DFT results

## titanium vanadium gallium carbide (TiVGaC) [#186]
r2SCAN results
E_f: -0.72 eV/atom

## Ta3WSe8 [Cm], compare: mixture
RPBE against the same mixture relaxed again results
energy above the competing-phase mixture (RPBE): 0.0 meV atom⁻¹

## niobium rhenium nitride (NbRe5N3) [#186]
r2SCAN results
atomic volume: 11.6 Å³ per atom

## SnS2 (tin disulfide) [#227], (311)-oriented surface
r2SCAN+rVV10 results
surface energy σ: 0.56 J/m2

## NaInO2 (sodium indate) [#166]
r2SCAN+rVV10 results
compression modulus: 109 GPa

## PbO [Ibam]
r2SCAN+rVV10 results
hydrogenic donor ionization energy ED: 7.1 meV
hydrogenic donor radius: 29.0 Å
static permittivity εs in the screened Coulomb potential of a point charge: 35.3

## BaBeSiO2F4 [P21]
HSE06 results
calculated band gap Eg: 7.68 eV

## BaSr5V2O8(AsO4)2 [#2]
r2SCAN results
E_f: -2.82 eV/atom

## K2VSbSe2S3 [#11]
r2SCAN+rVV10 results
total magnetic moment per atom: 0.00 μB/atom

## Mg3AsP [P3m1]
r2SCAN+rVV10 results
atomic volume: 20.1 Å³ per atom

## ordered Ge0.5Si0.5 [#187]
HSE06 results
calculated direct band gap: 0.93 eV
calculated Eg^SOC: 0.57 eV
experiment: Ge0.5Si0.5 (alloy, amorphous): optical gap = 1.43 eV (film, hydrogenated a-Si,Ge:H, about 50 at.% Ge, magnetron sputtered, Tauc plot)

## lutetium beryllium oxide (Lu2BeO4) [#62]
an estimate of Ce³⁺'s light (r2SCAN+U ΔSCF and a learned potential's force constants) results
estimated Ce³⁺ Stokes shift: 0.31 eV
estimated spectral width of each of the two luminescence bands of trivalent cerium at 300 K: 249 meV

## magnesium aluminum telluride (MgAl2Te4) [#186]
HSE06 results
calculated band gap Eg: 1.37 eV

## Ga3AlN4 [Pmn21]
HSE06 results
atomic volume: 11.1 Å³ per atom

## intermetallic Pd2ZnAl [#225], hydrogen at an interstitial site
r2SCAN results
remark: in a cell of 16 atoms
binding energy for single-H insertion: -0.92 eV
volume change on inserting one H atom: 4.2 Å3

## Zn5Al8 [I4/m]
r2SCAN results
calculated band gap Eg: 0.00 eV

## YSi4 [P-3m1], (0001) surface
r2SCAN results
workfunction: 5.47 eV

## lutetium zinc gallium oxide (LuZnGaO4) [#14]
HSE06 results
calculated band gap Eg: 4.01 eV

## CsSc18As12Te9 [P-62m]
r2SCAN+rVV10 results
E_f: -1.51 eV/atom

## intermetallic PdAu3 [#139]
r2SCAN results
compression modulus: 161 GPa

## SrYScO4 [Pnma]
r2SCAN results
ion-clamped dielectric constant (r²SCAN): 4.03

## In2Se (indium(I) selenide) [#194]
r2SCAN results
density ρ: 6.07 g/cm³
energy relative to the most stable decomposition products: 81 meV atom⁻¹
cohesive energy per atom: 2.81 eV/atom
total DOS at the Fermi energy: 0.25 per eV per atom
experiment: In2Se (phase not stated): density = 6.17 g/cm³

## ordered BeSe0.25S0.75(120) slab [#31]
r2SCAN results
surface energy σ: 0.58 J/m2

## Sc3Sb4 [P4/nmm]
r2SCAN results
calculated band gap Eg: 0.00 eV

## Mg2SiO4 [Fd-3m]
DD-RSH-CAM results
calculated band gap Eg: 9.22 eV
experiment: Mg2SiO4 (forsterite, Pnma): optical gap = 7.5 eV (single crystal, onset of absorption, possibly excitonic, band gap may be higher, optical transmission)

## WB6O12(02-21) slab [#148]
r2SCAN results
surface energy σ: 0.41 J/m2

## Rb4TiO4 [P-1]
r2SCANh results
static εr: 8.1

## intermetallic CaMg2Pt [#62]
r2SCAN results
G: 26 GPa
tensile modulus: 67 GPa

## magnesium beryllium carbide (MgBeC) [#194]
r2SCAN results
calculated band gap Eg: 0.71 eV

## CsYTe2 [R-3m]
HSE06 results
calculated direct band gap: 2.78 eV
calculated Eg^SOC: 1.71 eV

## HfZrCN [#123]
r2SCAN results
G: 195 GPa
tensile modulus: 467 GPa

## chalcopyrite copper gallium telluride
HSE06 with spin-orbit coupling results
calculated band gap Eg: 1.07 eV
experiment: band gap = 1.2 eV